DFT results

Compound & Space group & System & Theory & Electron-phonon coupling λ & lab value \\
\hline
Ba1 Rh2 Zn3 & P6/mmm & spin-orbit: if heavy & linear response in r2SCAN & 0.23 & - \\
Cu1 Ge2 La1 & Cmcm & - & linear response in r2SCAN & 0.40 & - \\
Cu2Al & Cmcm & - & linear response in r2SCAN & 0.27 & - \\
As1 Te1 Th2 & R-3m & - & linear response in PBEsol & 0.32 & - \\
Ge5 Y3 & Fdd2 & - & linear response in r2SCAN & 0.84 & - \\
Cu6 Sn5 Y3 & Immm & - & linear response in r2SCAN & 0.28 & - \\
B1 zirconium(III) nitride & - & - & linear response in PBEsol & 0.68 & electron–phonon coupling constant 0.627 (by McMillan's formula from the critical temperature) \\
S2 Sc3 Se2 & C2/m & - & linear response in r2SCAN & 0.24 & - \\
Sc4CO & Imma & - & linear response in r2SCAN & 0.34 & - \\
La4Zn2O & I4/mmm & - & linear response in r2SCAN & 0.256 & - \\
Au1 Ba2 In5 & Cmcm & - & linear response in r2SCAN & 0.43 & - \\
Ag1 In2 Sm1 & I4/mmm & - & linear response in r2SCAN & 0.354 & - \\
Al2 C1 Sc6 & Fm-3m & - & linear response in r2SCAN & 0.33 & - \\
Ge1 O1 Ti3 & Cmcm & - & linear response in r2SCAN & 0.43 & - \\
P7 Ru12 Sc2 & P-6 & - & linear response in PBEsol & 0.44 & - \\
Dy1 Ni1 Zn1 & P-62m & - & linear response in r2SCAN & 0.63 & - \\
Se1 Ta2 & P4/nmm & - & linear response in PBEsol & 0.89 & electron–phonon coupling constant 0.61 (layered tetragonal, tP6, ceramic, by McMillan's formula, heat capacity with McMillan equation) \\
Sc2Ti2N3 & C2/m & - & linear response in r2SCAN & 0.34 & - \\
Ge1 Si1 Ti1 & Cmcm & - & linear response in r2SCAN & 0.18 & - \\
P3 Sc4 Se1 & Cmmm & - & linear response in r2SCAN & 0.18 & - \\
Ca3Ag3SiP2 & P-62m & - & linear response in r2SCAN & 0.24 & - \\
In4 Li3 Y1 & R-3m & - & linear response in r2SCAN & 1.20 & - \\
C1 Cu1 Nb2 S2 & P3m1 & - & linear response in r2SCAN & 0.61 & - \\
Al2 C1 O1 Ti4 & P-3m1 & spin-orbit: if heavy & linear response in r2SCAN & 0.36 & - \\